DFT results

* tetragonal GaZnAu₄Ce in I-4m2: PBEsol magnetization M 0.07 μ_B/atom
* BeZrIrAl in P42/mmc: r2SCAN optical reflectivity at a wavelength of 589 nm 52.69 %, n(589 nm) 4.076, optical constant k at λ = 589 nm 2.948, n(193 nm) 1.618, optical constant k at λ = 193 nm 2.640
* Sr2IrPt3Tl4 in P-4m2: r²SCAN+SOC formation energy from the elements -0.33 eV per atom
* tetragonal CdNb₈ in I4/mmm: r2SCAN incompressibility 163 GPa
* monoclinic Ge₇C₃ in Cm: PET-OMAD-S (machine-learned potential) lowest zone-center optical phonon frequency (negative if imaginary) 67.84 cm^-1
* triclinic Au₂HPSe₄ in P1: r2SCAN harmonic average of the effective mass of holes over crystal directions 1.158 m0
* monoclinic Mg₂Cd₄SeTe₅ in Cm: PBEsol average electron effective mass 0.10 m0
* hexagonal Sn₂Ga₃PdCd₃ in P-62m: PET-MAD-S 1.6 (machine-learned potential) lowest zone-center optical phonon frequency (negative if imaginary) 47.37 cm^-1
* Ti3NiS6 in R-3: GFN1-xTB (tight binding) (remark: doubtful: it relaxed to a cell whose proportions differ from the given one's by over 8%) volume per atom 17.1 Å³/atom; vs experimental value: volume = 16.95 Å³/atom (diffraction)
* trigonal Ba₂BO₃Br in P321: vdW-DF3-opt2 average electron effective mass 0.50 m0
* hexagonal Fe₄BaO₇ in P6₃/m, +2.25% [1-100] uniaxial strain: r2SCAN (remark: not the ground state) volume per atom 13.6 Å³/atom; vs experimental value: unstrained Fe4BaO7 (P63/m): volume = 13.27 Å³/atom (diffraction)
* tetragonal GaFeMn₂ in P4/mmm: WC volume per atom 11.8 Å³/atom
* AuHgS in Cmcm: PBEsol density 9.772 g/cc, average nearest-neighbor distance 2.415 Å, length of lattice vector a 4.172 Å, cell length b 10.60 Å, cell parameter along the c axis 6.602 Å, mean distance d_avg of the 3 nearest atoms from the Hg site 2.776 Å
* tetragonal Mg₂OS in I-42d: r2SCAN (remark: doubtful) harmonic average of the effective mass of holes over crystal directions 3.268 m0
* C2H6Cl5TaTe in Cmc21: r²SCAN+rVV10 (remark: doubtful) average electron effective mass 4.91 m0
* rhombohedral Ni₃Mg₂As in R-3m: PET-OMat-S (machine-learned potential) C44 52.53 GPa, Poisson's ratio (Hill) 0.281, longitudinal wave velocity of the polycrystalline aggregate 5.704 km s⁻¹, transverse sound velocity vt of the polycrystalline aggregate 3.148 km s⁻¹, θD from elastic constants 435.6 K
* orthorhombic Cu₄PdAg₃Hf₄ in Cmmm: PET-MAD-S 1.6 (machine-learned potential) formation energy from the elements -0.15 eV per atom
* TeO2H2 in P4/mmm, on the lattice of TeO2F2: HSE06+BSE median energy of optical transitions 7.975 eV
* Nb3Ru5Ni4 in Pmmm, -3% biaxial strain in the (100) plane, other dimensions held: MS-B86bl density of states N(E) averaged over approximately EF ± 0.4 eV 0.707 states/eV per atom
* hexagonal AlNb₃N₂ in P6₃/mmc, -1% (0001) biaxial strain: r2SCAN length of lattice vector a 3.056 Å, cell parameter along the c axis 19.27 Å, density 7.112 g/cc, average nearest-neighbor distance 2.288 Å, shortest Nb–X distance (X in the first shell) 2.168 Å, d_max from Nb to its first coordination shell 2.187 Å
* trigonal Ti₆O in P-31c, +3.6% (10-10) biaxial strain: r2SCAN cell parameter along the c axis 9.803 Å, density 4.538 g/cc, average nearest-neighbor distance 2.112 Å, shortest Ti–X distance (X in the first shell) 2.101 Å, d_max from Ti to its first coordination shell 2.133 Å, perpendicular strain ε⊥ along the (10-10) normal -3.356 %; vs experimental value: unstrained Ti6O (P-31c): a = 5.14, c = 9.48 Å (diffraction)
* orthorhombic La₄HF₃Cl₈ in Imm2, under 1 GPa: HSE06+D3 computed min. direct gap 5.561 eV
* trigonal Cd₃Se₂Te in P31m: HSE06 computed min. direct gap 1.317 eV
* tetragonal Pb₄Sb₂S in I4/mmm: r2SCAN density 7.685 g/cc, average nearest-neighbor distance 2.899 Å, length of lattice vector a 5.365 Å, cell parameter along the c axis 16.58 Å, mean distance d_avg of the 2 nearest atoms from the Pb site 2.872 Å